Task: estimate the PBE+D3 result for an α-copper indium diselenide(110) slab (t_film = 4.2 Å).
Answer: ionization potential (IP) 5.07 eV
Experimentally, CuInSe2 (I-42d) has an ionisation energy of 5.65 eV (single crystal, (011) face, photoelectron spectroscopy).

Task: estimate the DFT-PBE result for a CoTa2(101) slab (I4/mcm) (t_film = 5.8 Å).
Answer: work function φ 4.21 eV